Calculated properties

Q: What does rSCAN give for monoclinic C2H10N2OSe3W [P2_1/c] (with the lattice vectors of C2H10N2OS3W)?
A: The hole mass (harmonic mean over directions) is 2.472 m_e.

Q: What does SevenNet-l3i5 (machine-learned potential) give for monoclinic intermetallic Ta2Fe3Ni4 [C2/m]?
A: The shear modulus (Hill average) is 48.93 GPa, the Young's modulus (Hill average) is 133.3 GPa, the Poisson's ratio (Hill average) is 0.362, the longitudinal speed of sound in a polycrystal is 4.469 km/s, the transverse speed of sound in a polycrystal is 2.078 km/s and the elastic Debye temperature is 300.7 K.

Q: What does SG4 give for trigonal In3Ga2BSb6 [P3m1]?
A: The calculated band gap is 0.0 eV.

Q: What does r2SCAN+D3(BJ) give for orthorhombic tantalum platinum telluride (TaPtTe5) [Cmcm] ((010)-plane biaxial strain: -1.5%)?
A: The density of states within about 0.4 eV of the Fermi level is 0.252 states/eV per atom, the energy relative to the unstrained cell is 6.257 meV/atom and the mean in-plane stress, positive in tension is -2.450 GPa.

Q: What does PBEsol give for Sr2Pd2TeSeO12 [C2]?
A: The transverse speed of sound in a polycrystal is 2.988 km/s and the elastic Debye temperature is 417.4 K.

Q: What does PBEsol give for LaPtPd2Ga2 [Cmmm]?
A: The calculated band gap is 0.0 eV.

Task: estimate the r²SCAN result for HgMg2Zn2SeTe4 [Cm].
Answer: volume 31 Å³ per atom

Q: What does HSE06 give for Ni2AuIn2 [P3m1] (at 16 GPa)?
A: The density of states within about 0.2 eV of the Fermi level is 0.322 states/eV per atom.

Q: What does WC give for SnGe3S4 [Pmmm] (at 1.5 GPa)?
A: The density of states within about 0.2 eV of the Fermi level is 0.035 states/eV per atom.

Task: estimate the MS0 result for monoclinic In3GaAl2Sb5P [Cm].
Answer: hole mass (harmonic mean over directions) 0.104 m_e and median energy of the optical transitions 3.343 eV

Task: estimate the PET-OMat-S (machine-learned potential) result for ScTi4In5 [P4/mmm].
Answer: formation energy -0.2 eV per atom

Task: estimate the HSE06 result for cubic perovskite rubidium tantalate.
Answer: calculated smallest direct gap 3.935 eV

Task: estimate the WC result for monoclinic La4AsP2Se [P2/m].
Answer: density of states within about 0.2 eV of the Fermi level 0.292 states/eV per atom

Task: estimate the BEEF-vdW result for rhombohedral In2Ga3P4Sb [R3m].
Answer: formation energy -0.2 eV per atom

Task: estimate the HSE06 result for monoclinic BiTeS [C2/m] ((001)-plane biaxial strain: +2%).
Answer: calculated band gap 0.0 eV

Task: estimate the LDA result for tetragonal Sc2Ag2Cu2InSn [P-4m2].
Answer: density of states within about 0.2 eV of the Fermi level 0.229 states/eV per atom

Task: estimate the PBEsol result for Zr2C [P-3m1].
Answer: volume 17 Å³ per atom

Q: What does r²SCAN give for tetragonal gallium monoxide [P4_12_12]?
A: The lattice constant a is 5.364 Å, the lattice constant c is 8.985 Å, the density is 4.405 g/cm³ and the mean distance to the nearest neighbour is 1.862 Å.

Q: What does r²SCAN give for tetragonal AgAu2AsTe4 [I-42m]?
A: The density is 7.294 g/cm³, the mean distance to the nearest neighbour is 2.709 Å, the lattice constant a is 6.332 Å, the lattice constant c is 12.35 Å and the mean distance from the Au site to its 4 nearest neighbours is 2.699 Å.

Task: estimate the r²SCAN result for RbCuGe2 [P42/mmc] (remark: doubtful: it relaxed to a cell whose proportions differ from the given one's by over 8%).
Answer: hole mass (harmonic mean over directions) 0.378 m_e

Task: estimate the SevenNet-l3i5 (machine-learned potential) result for monoclinic copper zinc fluoride (Cu2Zn2F7) [C2/m] (remark: without LO-TO splitting).
Answer: highest zone-center phonon 549 cm⁻¹

Q: What does PET-OMAD-S (machine-learned potential) give for trigonal intermetallic Al4W5 [P-3m1] (remark: doubtful: the cell is unstable against strain in DFT)?
A: The elastic constant C11 is 302.8 GPa, the elastic constant C12 is 189.9 GPa, the elastic constant C13 is 97.00 GPa, the elastic constant C33 is 402.0 GPa and the elastic constant C44 is -163.6 GPa.

Task: estimate the N12 result for orthorhombic cesium lead bromide [Cmcm] (ε_[100] = +1%, uniaxial).
Answer: energy relative to the unstrained cell 0.171 meV/atom and uniaxial stress, positive in tension 0.213 GPa

Task: estimate the PBEsol result for Sm3S4 [I-43d].
Answer: density 6.525 g/cm³, mean distance to the nearest neighbour 2.828 Å, lattice constant a 8.386 Å and mean distance from the Sm site to its 8 nearest neighbours 2.904 Å
When it is measured, the density is 6.14 g/cm³ and a = 8.549 Å (Th3P4 type).

Task: estimate the r²SCAN result for rhombohedral NaLiGe2Cl6 [R3].
Answer: lowest optical phonon at the zone centre (negative if imaginary) 45.54 cm⁻¹

Task: estimate the PET-OMat-S (machine-learned potential) result for tetragonal intermetallic Sc4Ni [I4/m] (remark: without LO-TO splitting).
Answer: highest zone-center phonon 216 cm⁻¹

Q: What does PBEsol give for orthorhombic lanthanum nickel oxide (LaNiO3) [Imma]?
A: The volume is 11 Å³ per atom.
Measurements on LaNiO3 (R-3c) find a volume of 11.30 Å³/atom (diffraction).

Task: estimate the LDA result for wurtzite aluminum phosphide ((0001)-plane biaxial strain: -0.75%) (remark: without LO-TO splitting).
Answer: highest zone-center phonon 445 cm⁻¹

Task: estimate the optPBE-vdW result for trigonal InSb4Se7 [P-3m1].
Answer: lowest optical phonon at the zone centre (negative if imaginary) 16.40 cm⁻¹

Task: estimate the HSE06 result for ZrTi3B2 [Cm].
Answer: calculated band gap 0.0 eV

Task: estimate the r²SCAN result for trigonal strontium magnesium iron oxide (Sr3MgFe2O9) [P-3m1] ((0001)-plane biaxial strain: -4.5%).
Answer: volume 11 Å³ per atom

Task: estimate the HISS result for tetragonal intermetallic Co5Al [P4/mmm] (with the lattice vectors of Pt5Al).
Answer: magnetic moment 1.7 μB per atom